- CsSbS2 (C2/c): HSE06 computed band gap 2.55 eV
- WVBiO7 (P-1, triclinic): HSE06 computed band gap 3.09 eV
- V3LaCa4O13 (P21/m, monoclinic): r2SCAN+U computed band gap 2.99 eV
- Ga3SbO6F2 (Cmmm, orthorhombic): G0W0 with spin-orbit coupling computed band gap 4.25 eV
- SbP3N6 (P-43m, cubic): HSE06 computed band gap 4.13 eV
- Sr2GeN2 (P42/mbc): HSE06 computed band gap 0.33 eV
- Al5Ag6Si6BO24 (P1, triclinic): HSE06 computed band gap 4.00 eV
- Re2Ca2NaCsO10 (P21/m, monoclinic): HSE06 computed band gap 3.25 eV
- InCuBaS3 (Cmcm, orthorhombic): HSE06 computed band gap 1.50 eV
- SnKP (R3m, rhombohedral): HSE06+D3 computed band gap 1.64 eV
- P2O3 (phosphorus trioxide) (P-1, triclinic): HSE06+D3 computed band gap 1.78 eV
- CuLuSe2 (P63mc, hexagonal): DD-r2SCANH with spin-orbit coupling computed band gap 1.99 eV
- AuPd11GdCa3O16 (Cm, monoclinic): HSE06 computed band gap 0.27 eV
- Sc2S3 (Fddd): r2SCAN+rVV10 computed band gap 1.30 eV; vs experiment: band gap = 2.53 eV (powder, diffuse reflection spectroscopy)
- CaGe2O5 (P-1, triclinic): r2SCAN computed band gap 3.37 eV
- WIr (P2/m): r2SCAN computed band gap 0.00 eV